CuPS3 [P42/mnm] (at 4 GPa) was studied in DD-RSH-CAM, where its calculated direct band gap equals 2.715 eV. Experiment gives CuPS3 (P42/mnm) at ambient pressure a band gap of 2.2 eV (298 K, UV-vis diffuse reflectance).